{"formula": "hcp Ru", "sg": "P63/mmc", "case": "-3.6% biaxial strain in the (11-20) plane", "xc": "GGA-PBEsol", "frequency of the lowest Γ-point optical mode (negative values denote imaginary frequencies) [cm^-1]": 219.8}
{"formula": "Ga3P2As", "sg": "P3m1", "case": "-1.6% biaxial strain in the (0001) plane", "xc": "PBE+D3", "direction-averaged hole mass m_h (harmonic mean) [m₀]": 0.189}
{"formula": "GeSi2N4", "sg": "P21/m", "case": "+3% biaxial strain in the (001) plane", "xc": "GGA-PBEsol", "electron effective mass m* [m₀]": 0.40}
{"formula": "cuprite Cu2O", "xc": "GGA-PBE", "mean atomic volume [A^3/atom]": 13, "experiment": "volume 12.96 Å³/atom (diffraction)"}